Computed values

With PET-OMAD-S (machine-learned potential), we obtain for CsCl-type BaSe a volume of 30.2 Å³/atom. In experiments on BaSe (Fm-3m), the volume is 35.94 Å³/atom (diffraction). Calculations on a two-dimensional crystal of HfS<sub>2</sub> in R-3m, #166 (layer number N = 1) with r²SCAN+rVV10 yield a mean electron mass of 0.45 m_e. Calculations on Ta<sub>4</sub>Mo<sub>3</sub> in P6/mmm, #191 with PBEsol yield a volume of 17.1 Å³/atom. Calculations on a substitutional platinum impurity at the gold site (next to 2 Au and 10 Ni) in Ni<sub>13</sub>Au<sub>3</sub> in Amm2, #38 (1 of 6 replaced) with LDA yield a density of states within about 0.4 eV of the Fermi level of 1.546 states/eV per atom, a net spin moment of the cell of 15.5 μB and a largest spin moment on one atom of 0.643 μB. With r2SCAN, we obtain for the neutral chlorine vacancy in Rb<sub>2</sub>OsF<sub>2</sub>Cl<sub>4</sub> in C2/m, #12 (36-atom supercell, elemental reference states) (remark: doubtful: the run may have ended in a false, metastable or unconverged electronic or spin state) a defect formation energy of 3.14 eV. Calculations on the (10-10) surface of AgCrTe2 in R-3m (3.4 Å film) with r2SCAN yield a work function of 5.13 eV. Calculations on Fe<sub>2</sub>RuIr<sub>8</sub> in C2/m, #12 with MACE-MPA-0 (machine-learned potential) (remark: not the ground state) yield a volume of 14.0 Å³/atom. Calculations on a substitutional selenium impurity at the tellurium site (site 3 of 3) in Hf<sub>4</sub>S<sub>5</sub>Te<sub>3</sub> in Pm, #6 (1 of 6 replaced) with rVV10 yield a substitution energy of -0.74 eV. Calculations on neutral interstitial polonium in Pb<sub>2</sub>Bi<sub>2</sub>S<sub>3</sub>Po<sub>2</sub> in P-3m1, #164 (36 atoms per supercell) with r²SCAN+rVV10 (remark: doubtful) yield a net spin moment of the cell of 0.222 μB and a largest spin moment on one atom of 0.081 μB. Calculations on Ca<sub>2</sub>PdCu<sub>4</sub>Ge<sub>3</sub> in P-4m2, #115 with mBEEF yield a density of states within about 0.4 eV of the Fermi level of 0.381 states/eV per atom. Calculations on a substitutional antimony impurity at the selenium site (next to 2 Cd, 1 Hg and 1 Zn) in Cd<sub>3</sub>Hg<sub>3</sub>Zn<sub>2</sub>Se<sub>8</sub> in Cmm2, #35 (1 of 16 replaced) with HSE06 (remark: doubtful: it includes the strain energy of another functional's geometry) yield a substitution energy of 2.29 eV. Calculations on the (100) surface of AuCu<sub>2</sub>SiS<sub>4</sub> in I-42m, #121 (8.0 Å thick layer) with PBEsol yield a surface energy of 0.56 J/m2. Calculations on ScPbIO<sub>6</sub> in P312, #149 with r2SCAN yield a volume of 14.7 Å³/atom. With PBEsol, we obtain for the (110) surface of MgSiO<sub>3</sub> post-perovskite (10.3 Å thick layer) a surface energy of 1.53 J/m2. With vdW-DF2, we obtain for MoCu<sub>3</sub>RuNi<sub>3</sub> in Pmm2, #25 an energy of formation of 0.18 eV/atom. Calculations on the neutral oxygen vacancy (next to 1 Bi and 2 Cu) in Cu<sub>2</sub>Bi<sub>5</sub>O<sub>12</sub> in C2/m, #12 (38 atoms per supercell) with PBEsol yield a density of states within about 0.4 eV of the Fermi level of 0.318 states/eV per atom, a spin polarisation near the Fermi level of -7.21 %, a net spin moment of the cell of 3.792 μB and a largest spin moment on one atom of 0.794 μB. Calculations on the neutral nitrogen vacancy in Ba<sub>3</sub>SnN in P6<sub>3</sub>/mmc, #194 (30-atom supercell, elemental reference states) with r²SCAN+rVV10 yield a defect formation energy of 0.35 eV. Calculations on the (100) surface of Bf-TiB (8.1 Å thick layer) with PBEsol yield a work function of 3.86 eV. With PBEsol, we obtain for a substitutional calcium impurity at the magnesium site in MgNiP in P4/nmm, #129 (1 of 16 replaced) a substitution energy of -0.54 eV. With MACE-MPA-0+D3(BJ) (machine-learned potential), we obtain for the neutral tellurium vacancy (site 2 of 2) in Mo<sub>4</sub>SSe<sub>5</sub>Te<sub>2</sub> in P3m1, #156 (36-atom supercell, elemental reference states) a defect formation energy of 1.71 eV. Calculations on a substitutional selenium impurity at the oxygen site (site 1 of 3) in γ-Ti<sub>3</sub>O<sub>5</sub> (1 of 20 replaced) with MS-B86bl (remark: doubtful: it includes the strain energy of another functional's geometry) yield a substitution energy of 5.30 eV. Calculations on Zr6N2O in Pnnm with r2SCAN yield a theoretical band gap of 0.00 eV. Calculations on a substitutional copper impurity at the silicon site (site 1 of 2) in SiO<sub>2</sub> in C2/c, #15 (1 of 12 replaced) with HSE06 yield a theoretical widest gap near the Fermi level of 4.887 eV, a theoretical gap between filled and empty levels of 1.990 eV, a net spin moment of the cell of 3 μB and a largest spin moment on one atom of 1.173 μB. When undoped SiO2 (amorphous) is measured, the band gap is 8.9 eV (approximate). With PET-OMAD-S (machine-learned potential), we obtain for CaZrIr2 in P4/mmm a bulk modulus of 126 GPa.